Computed values

[DFT-PBE] MgZn3O4 [Pm-3m]: calculated band-gap energy = 1.06 eV [measured: MgZn3O4 (alloy, P63mc): band gap 3.83 eV (film, optical absorption)]
[DFT (LDA)] ZrSSe [R3m, no. 160], 2D form, 3 layers: cleaving energy = 0.28 J/m²
[SevenNet-0 (machine-learned potential)] In2AlP2As [P3m1, no. 156], (11-20) surface plane, 8.3 Å film: surface formation energy = 0.54 J/m²
[PBE+D3(BJ)] WSTe [P63mc, no. 186], 2D form, 3 layers: average nearest-neighbour interatomic distance = 2.522 Å, distance between the outermost atomic planes = 16.32 Å, mean spacing of neighbouring layers = 6.456 Å
[DFT-PBE] fluorite CaF2, (311) surface plane, 9.7 Å film: calculated band-gap energy = 5.85 eV [measured: bulk CaF2 (Fm-3m): band gap 12.1 eV]
[DFT (r2SCAN)] MoPt2 [Immm, no. 71], neutral Mo vacancy defect, 27-atom cell: average outward displacement of the defect's nearest neighbors = -0.002 Å, displacement d_max of the most displaced host atom = 0.056 Å
[DFT-PBEsol] Ti2MoAl [Fm-3m, no. 225], neutral Al vacancy defect, 32-atom cell: average outward displacement of the defect's nearest neighbors = -0.129 Å, displacement d_max of the most displaced host atom = 0.129 Å
[HSE06@PBE] Li4Zn4As3P [P-43m]: calculated largest energy gap near the Fermi level = 1.627 eV, calculated energy separation between the highest filled and lowest empty states = 1.627 eV
[DFT (r2SCAN)] ZrTi2N3 [Immm]: electronic density of states near the Fermi level (within about 0.4 eV) = 0.416 states/eV per atom
[rev-vdW-DF2] ScGe2SbSe5 [P3m1, no. 156], 2D form, 2 layers (remark: doubtful): WF = 6.40 eV
[PET-OMat-S (machine-learned potential)] PtCo2Si6 [Immm, no. 71], (001) surface plane, 5.8 Å film: surface formation energy = 1.63 J/m²
[DFT-PBE] GaSc2AlN4 [Pm, no. 6] (remark: doubtful: the cell and its end members may not have kept one structure): energy of mixing ΔE_mix (reference states: GaAl3N4 and GaSc3N4, both in space group Pm) = 57.91 meV/atom
[r2SCAN+D3(BJ)] Sn2GeSe6 [C2/m], sheet, 1 layer: cleaving energy = 0.31 J/m²
[DFT-PBEsol] Pb2SSe [R-3m, no. 166], (11-20) surface plane, 10.8 Å film: ionization potential = 4.50 eV
[DFT (LDA)] beta-Si3N4, (0001) surface plane, 4.4 Å film: electron affinity (EA) = 4.88 eV [measured: Si3N4 (amorphous): electron affinity 2.1 eV]
[DFT-PBE] CoPt2Ni3 [C2/m, no. 12], (100) surface plane, 12.8 Å film: magnetic moment = 0.78 Bohr magnetons per atom